DFT results

DFT-HSE06 run on tetragonal Cd₃Hg₂S₃Te₂ in I4̄m2, #119, ε_[001] = +2.4%, uniaxial finished: theoretical direct band gap = 0.644 eV, strain energy E_s = 1.344 meV atom⁻¹, uniaxial tensile stress (negative in compression) = 0.667 GPa
DFT-HSE06 run on rhombohedral CdSSbSc in R3m, #160 finished: theoretical direct band gap = 1.142 eV
DFT-HSE06 run on orthorhombic GeN₄SiZr in Imma, #74, +0.5% isotropic strain within the (001) plane finished: theoretical direct band gap = 1.649 eV
DFT-PBEsol run on tetragonal Br₄CaNa₂ in I4/mmm, #139 finished: theoretical direct band gap = 3.280 eV
evGW0@r2SCAN run on tetragonal AgInSnTe₄ in I4̄, #82 finished: theoretical direct band gap = 1.476 eV
evGW0@r2SCAN run on monoclinic ordered HfS₁.₅Se₀.₅ in Cm, #8 finished: theoretical direct band gap = 2.577 eV
DFT (LDA) run on orthorhombic GaS in Cmcm, #63 finished: theoretical direct band gap = 1.403 eV; vs observed: GaS (P63/mmc): smallest direct gap = 2.92 eV (modulated reflectance at room temperature)
DFT (LDA) run on orthorhombic O₂Se in Pmc2₁, #26, pressure: 1 GPa finished: theoretical direct band gap = 3.898 eV
DFT-HSE06 run on monoclinic BiLa₆O₆Sb in Cm, #8 finished: theoretical direct band gap = 1.297 eV
rev-vdW-DF2 run on monoclinic As₃SbSe₂Te₄ in Pm, #6 (remark: doubtful: the gap is so narrow that the bands may be crossed or inverted) finished: theoretical direct band gap = 0.215 eV
DFT-PBEsol run on rhombohedral HfLa₂O₆Sr in R3̄, #148 finished: theoretical direct band gap = 4.300 eV
HSE06+D3 run on orthorhombic AuCClSe in Cmcm, #63 finished: theoretical direct band gap = 3.075 eV, hole effective mass (harmonic mean over directions) = 1.151 m0
WC run on CsRbLa2O4 in P-6m2, -2% uniaxial strain along [1-100] finished: theoretical direct band gap = 3.027 eV
N12-SX run on monoclinic C₁₃H₆Cl₂N₃O₂ in P2₁/c, #14, -4.5% isotropic strain within the (001) plane finished: theoretical direct band gap = 1.242 eV
DFT-HSE06 run on ScGaBr6 in Fm-3m finished: theoretical direct band gap = 1.563 eV
B3LYP run on BaGe3O4 in P-62c, +2.4% biaxial strain in the (10-10) plane finished: theoretical direct band gap = 3.768 eV
r2SCAN0 run on trigonal Ba₂PbTe₃ in P3̄m1, #164 finished: theoretical direct band gap = 3.162 eV
r2SCAN+rVV10 run on hexagonal SSeSn in P6₃mc, #186 finished: theoretical direct band gap = 1.343 eV
M08-SO run on trigonal CF₂Sc₂ in P3̄m1, #164 finished: theoretical direct band gap = 4.930 eV
DFT-HSE06 run on Li3AcBi2 in P-3m1 finished: theoretical direct band gap = 1.173 eV, hole effective mass (harmonic mean over directions) = 0.206 m0
DFT (LDA) run on orthorhombic HfO₃ in Cmcm, #63 finished: theoretical direct band gap = 3.371 eV
PBE0 run on triclinic C₄Cl₄S₃ in P1̄, #2, -1.5% isotropic strain within the (001) plane finished: theoretical direct band gap = 4.025 eV
DFT (LDA) run on monoclinic AlGa₂N₄Sc in Pm, #6, +6.75% [100]/[010] shear strain finished: theoretical direct band gap = 2.595 eV
HSE06+D3(BJ) run on monoclinic Bi₂Sb₂Se₃Te₃ in P2/m, #10 finished: theoretical direct band gap = 0.277 eV